Calculated properties

| Formula | Space group | Case | Theory | Remark | Theoretical band gap [eV] | measured |
|---|---|---|---|---|---|---|
| BaAl$_{2}$HfO$_{6}$ | R32, rhombohedral | - | MS2 | - | 3.3 | - |
| Bi$_{4}$P$_{3}$Cl$_{3}$ | C2/m, monoclinic | under biaxial strain of -2.25% in the (001) plane, other dimensions fixed | PBE+D3(BJ) | - | 0.0 | - |
| AsSb$_{3}$Se$_{3}$Te$_{3}$ | Cm, monoclinic | external pressure of 6 GPa | PBE+D3(BJ) | - | 0.0 | - |
| MgV$_{2}$O$_{6}$ | C2/m, monoclinic | external pressure of 8 GPa | HSE03 | - | 3.6 | - |
| WMoS$_{2}$Se$_{2}$ | P-6m2, hexagonal | -1% axial strain in the [1-100] direction | DFT (LDA) | - | 0.8 | WMoS2Se2 (alloy, P63/mmc): optical gap = 1.74 eV (nanostructure, UV-Vis absorbance) |
| W4Mo3 | Fmm2 | -0.5% biaxial strain in the (001) plane | DFT (PBEsol) | - | 0.0 | - |
| GaVO4 | Cmmm | - | DFT (PBEsol) | - | 0.4 | - |
| Ba$_{2}$ZrTiO$_{6}$ | P4/mmm, tetragonal | +1.5% axial strain in the [110] direction | revPBE | - | 1.8 | unstrained Ba2ZrTiO6 (alloy, Pm-3m): band gap = 3.3 eV (diffuse reflectance) |
| KLaNbTiO6 | F-43m | - | RPBE | - | 0.0 | - |
| KLuS$_{2}$ | R-3m, rhombohedral | external pressure of 1 GPa | HSE06@PBE | - | 3.4 | KLuS2 (R-3m): optical gap = 4.03 eV (at room temperature, by photoluminescence excitation, on Eu-doped single-crystalline platelets) |
| hexagonal Rb$_{3}$Sb | P6$_{3}$/mmc, hexagonal | uniaxial ε_[1-100] = -4.5%, ε$_{⊥}$ = 0 | PBE0@PBE | doubtful: the step to a band edge, which was taken from another method's bands, may not hold here | 1.3 | Rb3Sb (cubic): band gap = 1.0 eV (p-type) |
| Sc5AlN6 | Cm | on the lattice of Ga5AlN6 | DFT (PBEsol) | - | 1.6 | - |
| Sr$_{2}$MgPb$_{2}$O$_{7}$ | P-42$_{1}$m, tetragonal | - | PBEsol+D3 | - | 1.4 | - |
| BiFeO$_{3}$ | R3m, rhombohedral | external pressure of 12 GPa | DFT (r2SCAN) | - | 0.0 | - |
| GeSi$_{5}$C$_{5}$Sn | R3, rhombohedral | - | HSE06@PBE | - | 2.4 | - |
| SnPtS$_{4}$ | P-3m1, trigonal | (0001) plane strained biaxially by +1% | GW (G0W0 from PBE) | - | 1.2 | - |
| Li2SbAsO6 | R-3 | R-3 order with 0% unlike pairs | DFT (r2SCAN) | - | 3.7 | - |
| Zr$_{2}$VWSe$_{8}$ | - | nanosheet | DFT (LDA) | not the ground state | 0.0 | - |
| HfSnGe$_{2}$O$_{8}$ | I-4m2, tetragonal | - | DFT (r2SCAN) | - | 2.7 | - |
| InPO$_{4}$ | Pnma, orthorhombic | -1.2% axial strain in the [010] direction | PBE0@PBE | - | 5.7 | unstrained InPO4 (orthorhombic, Cmcm): band gap = 4.5 eV |
| CsAu$_{3}$Se$_{2}$ | P-3m1, trigonal | - | GW (G0W0 from LDA) | - | 3.1 | - |
| SnSiO$_{4}$ | Cmmm, orthorhombic | under biaxial strain of -3% in the (001) plane, other dimensions fixed | PW91 | - | 2.8 | - |
| Sr$_{2}$Hf$_{2}$SiCl$_{5}$ | Immm, orthorhombic | (010) plane strained biaxially by +0.5% | DFT (PBE) | - | 0.0 | - |
| PrPdInO$_{4}$ | I4mm, tetragonal | - | DFT (PBE) | - | 0.0 | - |
| BiSbSe$_{3}$ | Cm, monoclinic | - | r2SCAN+D3(BJ) | - | 0.4 | - |
| NaInS$_{2}$ | R-3m, rhombohedral | - | hybrid DFT (HSE06) | - | 2.8 | band gap = 2.3 eV |
| SrGa$_{3}$ | Pm-3m, cubic | - | DFT (PBEsol) | - | 0.0 | - |
| PbZrO3 | P4mm | - | GLLB-SC | - | 4.3 | - |
| ScIn2GaN4 | P3m1 | - | hybrid DFT (HSE06) | - | 1.8 | - |
| Al$_{4}$O$_{5}$ | Cmcm, orthorhombic | external pressure of 10 GPa | HSE06@PBE | - | 1.5 | - |
| Ge$_{3}$Si$_{3}$N$_{8}$ | P-6, hexagonal | - | HSEsol | - | 4.6 | - |
| La$_{2}$LuAlO$_{6}$ | P-6m2, hexagonal | - | AM05 | - | 3.4 | - |